Compound, Space group, System, lab value, Functional, Remark, Result
S2 Sn1 Te2 W1, #44, +1% biaxial strain in the (100) plane, -, DFT (PBE), -, electronic density of states near the Fermi level (within about 0.4 eV) 0.436 states/eV per atom
intermetallic Ti₁₂In₂TlSn, #187, -, -, PW91, -, electronic density of states near the Fermi level (within about 0.4 eV) 1.209 states/eV per atom
FeSb, Cmcm, -, -, rSCAN, -, electronic density of states near the Fermi level (within about 0.4 eV) 0.717 states/eV per atom; highest spin moment of any atom 2.137 μB
C6 Si5 Ta1, #156, -, -, DFT (PBEsol), -, electronic density of states near the Fermi level (within about 0.4 eV) 0.180 states/eV per atom
WTa3S3Se5, Pm, -, -, vdW-DF, -, electronic density of states near the Fermi level (within about 0.4 eV) 0.506 states/eV per atom
cobalt nickel silicide Co₃Ni₂Si₁₀, #71, -, -, revPBE, "doubtful: the k-mesh, or the interpolation on it, may be too coarse", electronic density of states near the Fermi level (within about 0.4 eV) 0.217 states/eV per atom
Hf3 Se8 Te2 V2, #156, -, -, DFT (PBE), -, electronic density of states near the Fermi level (within about 0.4 eV) 0.471 states/eV per atom; spin polarization near the Fermi level 56.63 %; highest spin moment of any atom 1.756 μB
TaAl5, P6322, -, -, TPSS, doubtful, electronic density of states near the Fermi level (within about 0.4 eV) 0.465 states/eV per atom
Al2 C1 O1 Zr4, #149, -, -, DFT (PBEsol), -, electronic density of states near the Fermi level (within about 0.4 eV) 0.397 states/eV per atom; total-energy difference E − E(ordered P3̄m1) -43.82 meV per atom
Cs2LuTa2O8, P4/mmm, -, -, DFT (PBE), doubtful, electronic density of states near the Fermi level (within about 0.4 eV) 0.383 states/eV per atom
In6 Ir1 O8 Si2, #225, "-3.6% biaxial strain in the (001) plane, other dimensions held", -, revTPSS, doubtful, electronic density of states near the Fermi level (within about 0.4 eV) 0.144 states/eV per atom
TaMoTe4, P-3m1, -, -, DFT-LDA, doubtful, electronic density of states near the Fermi level (within about 0.4 eV) 0.436 states/eV per atom
L10 CoPd, -, -, "CoPd (phase not stated): ordered moment 1.97 μB (for Co, neutron diffraction)", WC, -, electronic density of states near the Fermi level (within about 0.4 eV) 1.272 states/eV per atom; spin polarization near the Fermi level -74.60 %; highest spin moment of any atom 1.937 μB
niobium tungsten molybdenum selenide Nb₂WMoSe₈, #25, -, -, DFT-LDA, -, electronic density of states near the Fermi level (within about 0.4 eV) 0.542 states/eV per atom
manganese platinum antimonide MnPtSb, #215, -, -, DFT (PBEsol), doubtful, electronic density of states near the Fermi level (within about 0.4 eV) 0.590 states/eV per atom
tantalum chromium niobium carbide Ta₂Cr₃NbC₆, #47, -, -, RPBE, -, electronic density of states near the Fermi level (within about 0.4 eV) 0.519 states/eV per atom; spin polarization near the Fermi level 37.93 %; highest spin moment of any atom 2.037 μB
tantalum tungsten oxide TaW₂O₈, #65, -, -, PW91, -, electronic density of states near the Fermi level (within about 0.4 eV) 0.140 states/eV per atom
MnCo2NiAl4, Pmmm, P4/mmm order, -, DFT (PBE), -, electronic density of states near the Fermi level (within about 0.4 eV) 0.543 states/eV per atom; spin polarization near the Fermi level -26.38 %; highest spin moment of any atom 1.415 μB
Ag2InGaTe4, Ama2, -2% biaxial strain in the (001) plane, -, DFT (PBE), -, electronic density of states near the Fermi level (within about 0.4 eV) 0.188 states/eV per atom; strain energy Es 3.207 meV per atom; average in-plane stress (σxx + σyy)/2 (tensile > 0) -0.770 GPa
intermetallic TiTaNbCo₉, #99, +1.6% biaxial strain in the (001) plane, -, DFT (PBEsol), -, electronic density of states near the Fermi level (within about 0.4 eV) 1.189 states/eV per atom; average in-plane stress (σxx + σyy)/2 (tensile > 0) 5.764 GPa
Nb1 S1 Se1 Ta1 Te2, #156, at 2 GPa, -, rev-vdW-DF2, -, electronic density of states near the Fermi level (within about 0.4 eV) 0.778 states/eV per atom
zirconium molybdenum sulfide ZrMo₃S₈, #25, -2.4% biaxial strain in the (010) plane, -, PBE+D3(BJ), "doubtful: the average over energy may be far from the value at the Fermi level itself, and can even change the other way", electronic density of states near the Fermi level (within about 0.4 eV) 0.309 states/eV per atom
cobalt platinum nickel silicide CoPtNi₆Si₄, #6, +0.8% uniaxial strain along [010], -, vdW-DF-C09, -, electronic density of states near the Fermi level (within about 0.4 eV) 0.448 states/eV per atom
As2 Ge2 Te5, #156, -, -, DFT (PBEsol), -, electronic density of states near the Fermi level (within about 0.4 eV) 0.301 states/eV per atom
titanium tantalum niobium nitride Ti₂TaNb₃N₆, #8, -, -, DFT (PBE), "doubtful: the average over energy may be far from the value at the Fermi level itself, and can even change the other way", electronic density of states near the Fermi level (within about 0.4 eV) 0.449 states/eV per atom
TiMo4Cr3N8, P3m1, -4.5% biaxial strain in the (0001) plane, -, DFT (PBEsol), -, electronic density of states near the Fermi level (within about 0.4 eV) 0.465 states/eV per atom; strain energy Es 91.49 meV per atom; average in-plane stress (σxx + σyy)/2 (tensile > 0) -38.58 GPa
spinel LiV₂O₄, -, -, -, DFT (PBEsol), -, electronic density of states near the Fermi level (within about 0.4 eV) 0.650 states/eV per atom; spin polarization near the Fermi level 63.19 %
intermetallic IrMn, #123, +1.2% biaxial strain in the (001) plane, -, SCAN, -, electronic density of states near the Fermi level (within about 0.4 eV) 0.992 states/eV per atom; highest spin moment of any atom 3.047 μB; strain energy Es 3.754 meV per atom; average in-plane stress (σxx + σyy)/2 (tensile > 0) 3.944 GPa
intermetallic Ti₃Pt₂CuAl₆, #44, "+3% biaxial strain in the (010) plane, other dimensions held", -, DFT (PBE), -, electronic density of states near the Fermi level (within about 0.4 eV) 0.547 states/eV per atom
wolframite-type iron tungstate, -, spins ferromagnetic, "FeWO4 (P2/c): ordered moment 4.75 μB (for Fe, 30 K, neutron powder diffraction)", LAK, -, electronic density of states near the Fermi level (within about 0.4 eV) 0.420 states/eV per atom; spin polarization near the Fermi level -99.29 %; highest spin moment of any atom 3.779 μB
niobium tungsten oxide NbW₃O₈, #65, +4.5% uniaxial strain along [001], -, vdW-DF-cx, "doubtful: the cells may differ in a second way, such as a distortion that only some of them made, so their differences needn't come from the stated change", electronic density of states near the Fermi level (within about 0.4 eV) 0.410 states/eV per atom
Ti3P-type Ta₃Si, -, +1.6% uniaxial strain along [001], -, r2SCAN meta-GGA, -, electronic density of states near the Fermi level (within about 0.4 eV) 0.527 states/eV per atom; strain energy Es 3.135 meV per atom; applied uniaxial stress (σ > 0 for tension) 3.789 GPa